Within vdW-DF-cx, ordered Hf0.5Zr0.5TaSi (space group Cm, monoclinic) is found to have a volume of 17.1 Å3/atom.
Within r²SCAN, RhB (space group Immm, orthorhombic) is found to have an electrical resistivity at 300 K of 35.1 μΩ·cm.
Within r²SCAN, Ti2WAl3 (space group Cmmm) is found to have an E_f of -0.33 eV/atom.
Within PBEsol, YAlO3 (space group Pnma, orthorhombic) (-1.2% uniaxial strain along [100]) (remark: without LO-TO splitting) is found to have a highest Γ-point phonon frequency of 724 cm-1.
ordered Zr0.5Ti1.5FeAl3 (space group R3m, rhombohedral) was studied in PBEsol, where its calculated VBM–CBM gap equals 0.00 eV.
Within PBEsol, Cu2SiTe3 (space group Cmc21, orthorhombic) (remark: doubtful) is found to have a low-frequency dielectric constant of 16.4.
AlN (space group F-43m) was studied in r²SCAN, where its low-frequency dielectric constant equals 8.0. When AlN (F-43m) is measured, the static permittivity is 8.07 (film, from the ellipsometric dielectric function).
Within Stillinger-Weber (force field), Zn7S2Se2Te3 (space group R3m, rhombohedral) is found to have a c44 of 28.28 GPa, a VRH Poisson's ratio of 0.324, an aggregate compressional wave velocity VP of 5.140 km/s, a transverse acoustic velocity vT in polycrystalline form of 2.621 km/s and a Debye temperature from elastic constants of 301.1 K.